DFT results

MgAu2SiSe4 (space group I-42m) | PBEsol | calculated energy gap: 0.00 eV
Hf2Mn3Ga (space group R-3m), -0.5% biaxial strain in the (0001) plane | HSE06 | atomic volume: 14.4 Å³ per atom
Al4 As3 Ga2 N3 (space group Cm), uniaxial strain ε = -0.8% along [100] | PET-MAD-S 1.6 (machine-learned potential) (remark: without LO-TO splitting) | top zone-centre optical mode: 703 1/cm
H1 I1 O1 Sr1 (space group P63mc), at 3 GPa | r2SCAN | relative change in volume ΔV/V_0: -7.285 %
Ta5Mo2 (space group I4/mmm) | r2SCAN | lattice constant a: 3.240 angstrom | unit-cell parameter c: 22.99 angstrom | ρ: 15.10 g/cm³ | avg. NN distance r_NN: 2.797 angstrom
NaHS (space group P21/m) | HISS+SOC | calculated energy gap: 4.98 eV
Hf2 Ir1 Ni3 (space group R-3m) | PBEsol (remark: doubtful) | intraband plasma frequency ω_p (isotropic average): 3.508 eV | bare in-plane plasma frequency ω_p,ab: 3.516 eV | Drude plasma frequency for light polarized along c: 3.493 eV
Ca4GeTe5 (space group I4) | PBEsol | calculated energy gap: 1.59 eV
Au1 Br3 Cl1 Rb2 (space group Amm2) | r2SCAN | atomic volume: 36.5 Å³ per atom
rhombohedral boron nitride | HSE06 | calculated energy gap: 5.36 eV; vs measured: optical gap = 5.95 eV (3-layer polytype, 8 K, micro-photoluminescence)
In4 N2 P1 Sb1 (space group P3m1) | PBEsol | bulk modulus B_0: 71 GPa
La2MnO4 (space group I4/mmm), at 16 GPa | HSE06 | net spin moment: 0.00 Bohr magnetons per atom
Cl1 Ge1 I1 (space group Pnma), constrained to the SnClI lattice | SCAN0 | calculated direct band gap: 3.786 eV
Pt2 Sn1 Sr1 Ti1 (space group I-4m2) | HSE06 | atomic volume: 21.5 Å³ per atom
As1 Si1 Te2 Zr2 (space group P-4m2), +0.75% equibiaxial strain in (001) | rVV10 | lowest optical-branch frequency at the BZ center (negative for an imaginary mode): 63.32 1/cm
Co2 Cs1 O4 Rb3 (space group Amm2) | r2SCAN | atomic volume: 24.1 Å³ per atom